DFT results

[r2SCAN] Be₂CuAlTe₄ (I4̄2m): theoretical smallest direct gap = 2.025 eV
[r²SCAN-L] Ba2WO5 (Pnma), +2% uniaxial strain along [001]: theoretical smallest direct gap = 3.047 eV; vs expt.: unstrained Ba2WO5 (Pnma): band gap = 3.9 eV (powder, UV-vis diffuse reflectance)
[HISS] SnZn3Se3Te (P3m1): theoretical smallest direct gap = 1.701 eV, hole mass (harmonic mean over directions) = 0.313 m_e
[M06-SX] MgPb2Sn2S5 (Imm2): theoretical smallest direct gap = 0.811 eV
[PBEsol] Ga2O3 (R-3): theoretical smallest direct gap = 2.893 eV; vs expt.: Ga2O3 (β, monoclinic, C2/m): smallest direct gap = 4.76 eV
[vdW-DF-cx] BaSr₂Ga₄O₉ (R32): theoretical smallest direct gap = 2.301 eV
[r²SCAN+D4] silicon disulfide (SiS₂) (C222₁): theoretical smallest direct gap = 3.097 eV
[HSE06] Al₃P₂As (I4̄m2): theoretical smallest direct gap = 2.594 eV, hole mass (harmonic mean over directions) = 0.315 m_e, shear modulus (Hill average) = 49.14 GPa, Young's modulus (Hill average) = 123.9 GPa, elastic constant C11 = 161.0 GPa, elastic constant C12 = 34.02 GPa
[DD-RSH-CAM] Al₃BP₄ (P4̄m2): theoretical smallest direct gap = 1.866 eV
[r2SCAN] ordered Ba₀.₅Ca₀.₅WO₄ (I4̄m2), constrained to the BaSrW₂O₈ lattice: theoretical smallest direct gap = 4.992 eV
[vdW-DF-C09] Sr2Ag2AsPO8 (Amm2), -1% uniaxial strain along [010]: theoretical smallest direct gap = 2.312 eV
[HSE06] Ca₃Ga₂O₆ (I4/mmm), at 6 gigapascals: theoretical smallest direct gap = 4.411 eV
[B3LYP] GaB₂NAs₂ (P3m1): theoretical smallest direct gap = 1.303 eV
[HSE06] scheelite lutetium orthovanadate, at 20 gigapascals: theoretical smallest direct gap = 4.398 eV; vs expt.: LuVO4 (I41/amd) at ambient pressure: band gap = 3.79 eV (normal-incidence reflectance maximum)
[PBEsol0] CsNaZnS₂ (I4̄m2): theoretical smallest direct gap = 3.748 eV
[DD-RSH-CAM] Cs2Li2TiTe4 (C222): theoretical smallest direct gap = 3.006 eV
[HISS] ordered Ga₀.₅Al₀.₅P₀.₇₅As₀.₂₅ (P3m1): theoretical smallest direct gap = 2.377 eV
[WC] ordered Ba₀.₅Sr₀.₅CdOS (P3m1): theoretical smallest direct gap = 1.774 eV
[r²SCAN+D3(BJ)-ATM+SOC] SrInAlTeSe₃ (Aem2): theoretical smallest direct gap = 1.844 eV
[MS-PBEl] zincblende beryllium sulphide, +3% equibiaxial strain in (001): theoretical smallest direct gap = 6.064 eV
[AK13] Cd₂PbS₂Te (I4̄m2): theoretical smallest direct gap = 2.424 eV
[HSE06] MgHfF₆ (Fm3̄m): theoretical smallest direct gap = 9.734 eV
[HSE06] Cs2Na2Mg4SbAs3 (I4mm), -3.6% biaxial strain in the (001) plane, other dimensions held: theoretical smallest direct gap = 1.607 eV
[r2SCAN] Sr₂AuN (R3̄m): theoretical smallest direct gap = 0.777 eV
[evGW@r²SCAN] chalcopyrite ZGP (I4̄2d), +3.6% equibiaxial strain in (001): theoretical smallest direct gap = 1.689 eV; vs expt.: unstrained ZnGeP2 (chalcopyrite, I-42d): smallest direct gap = 2.34 eV (298 K, at Gamma)
[DD-r²SCANH] BaSrAuSb (F-43m): theoretical smallest direct gap = 1.418 eV
[HSE06] InGaAl₄P₂As₄ (Cm): theoretical smallest direct gap = 2.399 eV, hole mass (harmonic mean over directions) = 0.249 m_e
[r²SCAN0] In2Ga2S3Se (R3m), +2% biaxial strain in the (0001) plane: theoretical smallest direct gap = 2.162 eV
[PBEsol] Ca₃STe₂ (P3̄m1): theoretical smallest direct gap = 2.215 eV
[WC] BeCdO₂ (I4̄2d), +1% [100] uniaxial strain: theoretical smallest direct gap = 1.422 eV
[HSE06+D3] ordered AlSeCl₀.₅Br₀.₅ (Cm), constrained to the Al₂Te₂ClBr lattice: theoretical smallest direct gap = 3.938 eV
[DD-RSH-CAM+SOC] ordered Mg₀.₈Zn₀.₂S (R3m): theoretical smallest direct gap = 4.856 eV